Computed values

SevenNet-l3i5+D3(BJ) (machine-learned potential) gives magnesium iodide (space group R-3m) ((0001) biaxial strain, ε = -1.6%) (remark: without LO-TO splitting) a highest Γ-point phonon frequency of 237 1/cm.

DFT-PBEsol gives cubic BaTiO3 (space group Pm-3m) (+0.5% uniaxial strain along [110]) (remark: without LO-TO splitting) a highest Γ-point phonon frequency of 466 1/cm. As measured, unstrained BaTiO3 (P4mm) has a highest zone-centre phonon of 519 cm⁻¹ (polycrystal, Raman).

DFT-PBEsol gives SnWO5 (space group Cm) (remark: without LO-TO splitting) a highest Γ-point phonon frequency of 914 1/cm.

EAM (force field) predicts that CoNiAl2 (space group Fm-3m) (remark: without LO-TO splitting) has a highest Γ-point phonon frequency of 283 1/cm.

PET-OMat-S (machine-learned potential) predicts that PbSn4S5 (space group I4/mmm) (remark: without LO-TO splitting) has a highest Γ-point phonon frequency of 216 1/cm.

DFT-PBEsol predicts that CsCl-type nickel monoaluminide (remark: without LO-TO splitting) has a highest Γ-point phonon frequency of 303 1/cm.

rev-vdW-DF2 predicts that mercuric chloride (space group R-3m) (remark: without LO-TO splitting) has a highest Γ-point phonon frequency of 210 1/cm.

PET-OMat-S (machine-learned potential) predicts that Fe2CoNi (space group P4/mmm) (remark: without LO-TO splitting) has a highest Γ-point phonon frequency of 264 1/cm.

DFT-PBEsol gives K2TaNbO6 (space group P4/mmm) (at a pressure of 8 GPa) (remark: without LO-TO splitting) a highest Γ-point phonon frequency of 876 1/cm.

MACE-MPA-0 (machine-learned potential) predicts that ordered In0.5Al0.5Sb (space group P-4m2) ((001) biaxial strain, ε = -1.5%) (remark: without LO-TO splitting) has a highest Γ-point phonon frequency of 287 1/cm.

PET-OMat-S (machine-learned potential) predicts that AlB2-type zirconium diboride (+3.6% uniaxial deformation along [11-20], cell otherwise fixed) (remark: without LO-TO splitting) has a highest Γ-point phonon frequency of 728 1/cm.

DFT (LDA) predicts that In2Hf2O7 (space group C2/m) (remark: without LO-TO splitting) has a highest Γ-point phonon frequency of 932 1/cm.

EAM (force field) predicts that Fe7Co (space group C2/m) (remark: without LO-TO splitting) has a highest Γ-point phonon frequency of 318 1/cm.

DFT (LDA) gives potassium bifluoride (space group I4/mcm) ((110) biaxial strain, ε = +1.2%) (remark: without LO-TO splitting) a highest Γ-point phonon frequency of 1754 1/cm. Experimentally, unstrained KHF2 (I4/mcm) has a highest zone-centre phonon of 1450 cm⁻¹ (infrared absorption between 90 and 293 K).

PET-MAD-S 1.6+D3(BJ) (machine-learned potential) predicts that HfSnTe2Se2 (space group C2) (remark: without LO-TO splitting) has a highest Γ-point phonon frequency of 236 1/cm.

DFT-PBEsol predicts that Sr2HfZrO6 (space group P4/mmm) (fixed Ba2HfZrO6 cell) (remark: without LO-TO splitting) has a highest Γ-point phonon frequency of 747 1/cm.

PET-MAD-S 1.6 (machine-learned potential) predicts that InAlPAs (space group Pmm2) (remark: without LO-TO splitting) has a highest Γ-point phonon frequency of 393 1/cm.

DFT-r2SCAN gives Ga3NP2 (space group P3m1) (remark: without LO-TO splitting) a highest Γ-point phonon frequency of 588 1/cm.

PET-OMat-S+D3(BJ) (machine-learned potential) predicts that ordered Sn0.5Ge0.5O2 (space group Cmmm) (remark: without LO-TO splitting) has a highest Γ-point phonon frequency of 759 1/cm.

RPBE predicts that hcp zirconium (remark: without LO-TO splitting) has a highest Γ-point phonon frequency of 151 1/cm.

DFT-r2SCAN gives a sheet of ZrSe2 (remark: without LO-TO splitting) a highest Γ-point phonon frequency of 260 1/cm.

PET-OMat-S+D3(BJ) (machine-learned potential) predicts that CdHgAsBr (space group R3m) (remark: without LO-TO splitting) has a highest Γ-point phonon frequency of 206 1/cm.

optB86b-vdW gives rocksalt zirconium nitride (remark: without LO-TO splitting) a highest Γ-point phonon frequency of 494 1/cm.

MACE-MPA-0 (machine-learned potential) predicts that ordered Ge0.25Si0.75 (space group C2) (remark: without LO-TO splitting) has a highest Γ-point phonon frequency of 405 1/cm. As measured, Ge0.25Si0.75 (diamond-type random alloy, Fd-3m) has a highest zone-centre phonon of 502 cm⁻¹ (film, 300 K, Raman scattering).